First-principles data

Task: estimate the HSE06 hybrid DFT result for MgZr2N(11-20) surface (R3m, No. 160) (9.8 Å film).
Answer: calculated band gap 0.00 eV

Task: estimate the DFT (PBEsol) result for Rb-site K in RbSn2Br5 (Fmmm, No. 69) (1 in 4).
Answer: calculated widest gap near the Fermi level 2.233 eV and calculated gap between filled and empty levels 2.233 eV
Experiment gives undoped RbSn2Br5 (I4/mcm) a band gap of 3.08 eV (powder, diffuse reflectance).

Q: What does DFT (PBEsol) give for neutral Ag on the Al site (site 2 of 3) in Ti2AgAl3 (Amm2, No. 38) (36-atom cell, from the pure elements)?
A: The formation energy is 0.65 eV.

Q: What does r2SCAN meta-GGA give for La2Ti2O7 (C2/m)?
A: The formation energy is -3.56 eV/atom.

Q: What does r2SCAN+SOC give for Ba substituting for Sr (next to 6 Au and 12 Pd) in Sr2Pd5Au5 (Pmmm) (1 in 4) (remark: doubtful: it includes the strain energy of another functional's geometry)?
A: The substitution energy is 0.00 eV.

Q: What does r2SCAN meta-GGA give for a neutral native Nb interstitial in ZrNb2Al (P4/mmm, No. 123) (32-atom cell)?
A: The largest shift of a host atom is 0.473 Å.

Q: What does MACE-MPA-0 (machine-learned potential) give for Sc3ZnN (Cmcm, No. 63)?
A: The formation energy is -0.92 eV/atom.

Q: What does DFT (PBEsol) give for Sc5GeS4 (I4/m, No. 87) (remark: without LO-TO splitting)?
A: The highest zone-center phonon is 320 cm-1.

Q: What does r2SCAN+D3(BJ) give for S-site Br in Sb2SSe2 (R3m, No. 160) (1 in 7)?
A: The calculated widest gap near the Fermi level is 0.657 eV and the calculated gap between filled and empty levels is 0.000 eV.
Measurements on Sb2SSe2 (alloy, Pnma) find a band gap of 1.25 eV (nanostructure, optical absorption).

Q: What does DFT (PBEsol) give for Zn-site Al (site 1 of 3) in ordered Mg0.5Zn0.5S0.5Se0.5 (Cm, No. 8) (1 in 9) (remark: doubtful)?
A: The substitution energy is 0.86 eV.

Task: estimate the HSE06 hybrid DFT result for the (101) surface of CoIn2 (I4/mcm) (6.3 Å film).
Answer: density of states within about 0.2 eV of the Fermi level 0.301 states/eV per atom and spin polarisation near the Fermi level 15.27 %

Q: What does r2SCAN meta-GGA give for the neutral Cu vacancy in AgCu2Al4 (R-3m, No. 166) (28-atom cell)?
A: The density of states within about 0.4 eV of the Fermi level is 0.287 states/eV per atom.

Task: estimate the HSE06 hybrid DFT result for CePtIn(10-10) surface (P-62m, No. 189) (6.5 Å film).
Answer: calculated band gap 0.00 eV
In the lab, bulk CePtIn (P-62m) shows a band gap of 0 eV (a metal, no gap).

Q: What does HSE12 give for the neutral Ti vacancy in TiMo5PtAl (Pmm2, No. 25) (32-atom cell) (remark: doubtful: the average over energy may be far from the value at the Fermi level itself, and can even change the other way)?
A: The density of states within about 0.4 eV of the Fermi level is 0.573 states/eV per atom.

Task: estimate the PBEsol+DMFT result for CrCo3 (Pm-3m, No. 221).
Answer: largest lasting moment of a d shell in the paramagnet 0.600 μB, largest instantaneous moment of a d shell 2.128 μB and mass enhancement of the quasiparticles 1.601

Q: What does SOGGA give for Rh3Ga(100) surface (Pmmn, No. 59) (4.4 Å film) (remark: doubtful: it includes the strain energy of another functional's geometry)?
A: The surface energy is 2.00 J/m2.